Simulation summary

Sc3Os3Ge2Si (P-62m), (30-31) surface; DFT-r2SCAN; specific surface energy 2.31 J m⁻²
sodium yttrium fluoride (I41/amd); DFT-r2SCAN; formation enthalpy -3.99 eV/atom [lab value: NaYF4 (alloy, P-6): formation enthalpy -2311 kJ/mol (298 K, oxide melt solution calorimetry)]
LiSeH (P-3m1); r2SCAN+rVV10; formation enthalpy -0.65 eV/atom
Th2Ta2ON4S2 (I4/mmm); DFT-r2SCAN; bulk modulus B 159 GPa
MgPt5Si(112) surface (P4/mmm); DFT-r2SCAN; vacuum work function 5.11 eV
AlV3O6F2 (Pmmn); Boltzmann equation in the hybrid HSE06; coherence fraction κC/κL at 300 K (HSE06, BTE) 2.76 %; HSE06 average phonon linewidth-to-frequency ratio at 300 K 1.0 %
aluminum oxyfluoride (P-6m2); DD-r2SCANH; DD-r2SCANH minimum direct gap minus fundamental gap 0.15 eV
RhP2 (Pa-3); optB86b-vdW; computed band gap 0.00 eV [lab value: RhP2 (P21/c): band gap 1.0 eV (298 K, one-figure value compiled from Landolt-Börnstein)]
LaTiS3 (Pnma); DFT-HSE06; computed band gap 1.25 eV
Li4Al3NbO8 (P63/mmc); DFT-r2SCAN; atomic volume 8.4 Å3/atom
HfNb14O33 (P-4m2); DFT-r2SCAN; photon-energy span of the optically clear window above the lowest-lying plasmon mode 1.60 eV; width of the photon-energy interval showing hyperbolic behaviour 1.26 eV; chroma √(a*² + b*²) 12; CIELAB L* 37; a* (CIE 1976 L*a*b*) 5; yellowness (b*) -10
Mn7Co (Im-3m); DFT-r2SCAN; magnetic moment per atom 0.71 μB/atom
magnesium orthostannate (Cmmm); r2SCAN+rVV10; magnetic moment per atom 0.00 μB/atom
GaSeCl (Pnnm), (010) surface; r2SCAN+rVV10; IP 7.62 eV
Pt2AlSi3(201) surface (P-4m2); DFT-r2SCAN; specific surface energy 1.28 J m⁻²
Ba3Bi4O12 (Im-3); PBEsol with the coupling to phonons; Sommerfeld coefficient 6.00 mJ/(mol K²)
calcium oxide(21-30) surface (P63/mmc); DFT-r2SCAN; specific surface energy 0.89 J m⁻² [lab value: CaO (Fm-3m): mean surface energy 1.31 J/m² (298 K, surface enthalpy)]
LaBi3Sn3Se3S9 (R3c); DFT-r2SCAN; bulk modulus B 31 GPa
6H hexagonal perovskite Ba3Cr2MoO9; r2SCAN+U; r2SCAN+U full-QHA orientation-averaged linear expansion coefficient αL(300 K) 10.3 ppm/°C; fraction of the positive contribution to thermal expansion canceled by modes with negative Grüneisen parameters at 300 K (r2SCAN+U) 0.00 %
MgSi7C7 (P3m1); DFT-HSE06; magnetic moment per atom 0.00 μB/atom
Ba4Pt (R-3m); r2SCAN+rVV10, from the Fermi surface; mean plasma frequency 0.85 eV
Zr8C3O2 (C2/m); DFT-r2SCAN; bulk modulus B 170 GPa
Rh2MoO6 (P42/mnm); r2SCANh; computed band gap 0.39 eV
K2Hf3O6(O2) (Cmcm); DFT-HSE06; computed Eg^dir 3.39 eV; ρ 5.56 g/cc; E_hull (compound itself excluded from the hull) 62 meV per atom
Ti2NbGeC (Cmcm); DFT-PBEsol; magnetic moment per atom 0.00 μB/atom
FeRh3Be16Al4 (P3m1); DFT-r2SCAN; atomic volume 9.3 Å3/atom
ZrTi2(11-2) surface (C2/m); DFT-r2SCAN; specific surface energy 1.89 J m⁻²
Cs2In2O3 (P21/c); DFT-r2SCAN; ρ 5.83 g/cc; E_hull (compound itself excluded from the hull) 79 meV per atom; cohesive energy 3.52 eV/atom
PrY4PtAu4Ga30 (P4/m); DFT-r2SCAN (remark: 4f moments left out); magnetic moment per atom 0.00 μB/atom
LiTiOF3 (Pc); r2SCANh, of the electrons alone, at long wavelengths; double refraction 0.308; refractive index n 1.727
silicon ditelluride (P21/c), temperature: 300; DFT-r2SCAN; maximum directional lattice thermal conductivity at 300 K from the Boltzmann transport equation with r2SCAN 0.94 W/m-K; isotopically pure average lattice thermal conductivity at 300 K (r2SCAN, BTE) 0.82 W/m-K; τ_4ph⁻¹/τ_tot⁻¹ for heat-carrying modes (r2SCAN-BTE, T = 300 K) 10.9 %; phonon mean free path at 50% cumulative lattice thermal conductivity at 300 K (BTE, r2SCAN) 26.0 nm; r2SCAN phonon thermal conductivity in the a direction at 300 K from Boltzmann transport theory 0.86 W/m-K; κ_lat,b (300 K, BTE, r2SCAN) 0.94 W/m-K
Cs2Cd5SnSe8 (C2/c); DFT-r2SCAN; computed Eg^dir 1.41 eV